Calculated properties

At the DFT (r2SCAN) level, Sr₂Pt₃LiAs₄ in P-4m2, #115 (using the Sr₂Pt₃LiSb₄ cell parameters) (remark: doubtful) shows a density of states N(E) averaged over approximately EF ± 0.2 eV of 0.352 states/eV per atom. According to DFT (PBEsol), Ba₂PtPdSi₄ in Amm2, #38 has a cell volume per atom of 22 Å3/atom. According to hybrid DFT (HSE06), Mn3Sn2 in Pnma has a density of states N(E) averaged over approximately EF ± 0.4 eV of 0.345 states/eV per atom, a near-EF spin polarization of -10.14 % and a maximum atom-resolved spin moment of 4.366 μ_B. As measured, it has an ordered moment of 2.3 μB (powder, for Mn, neutron diffraction at low temperature). According to hybrid DFT (HSE06), Hf₅TaSiC₃ in P3m1, #156 (remark: doubtful: it includes the strain energy of another functional's geometry) has an E_f of -0.6 eV/atom.